{"formula": "BaCl2", "sg": "#136", "xc": "DD-RSH-CAM with spin-orbit coupling", "calculated bandgap [eV]": 8.94}
{"formula": "ZrNb5C5", "sg": "#12", "xc": "DFT (r2SCAN)", "net spin moment [μ_B/atom]": 0.00}
{"formula": "CaCuP4O12", "sg": "#15", "xc": "DFT (r2SCAN)", "ρ [g/cm^3]": 3.06, "formation energy with respect to competing phases [meV per atom]": 12, "E_coh [eV per atom]": 5.31}
{"formula": "TaSiAs", "sg": "#129", "measured": "volume 16.03 Å³/atom (diffraction)", "xc": "DFT (r2SCAN)", "average volume per atom [Å3/atom]": 16.1}
{"formula": "CaFeAl2", "sg": "Cmcm", "xc": "DFT (r2SCAN)", "largest atomic magnetic moment [Bohr magnetons]": 2.35, "volume magnetization μ_0M [T]": 0.32, "magnitude of the spin polarisation of the Fermi-level density of states [%]": 16, "energy advantage of parallel spin alignment over the best alternative arrangement [meV per magnetic atom]": 5}
{"formula": "Ti5V2N8", "sg": "C2/m", "case": "double counting: following, bands: r2scan, kelvin: 600", "xc": "r2SCAN+DMFT at 600 K, paramagnetic", "charge gap of the paramagnetic DMFT solution [eV]": 0.0}
{"formula": "Mn2ZrO4", "sg": "P4122", "xc": "r2SCAN+U", "calculated E_g^dir [eV]": 2.87}
{"formula": "K2MgSiO4(101) slab", "sg": "#20", "xc": "DFT (r2SCAN)", "surface energy per unit area [J/m2]": 0.89}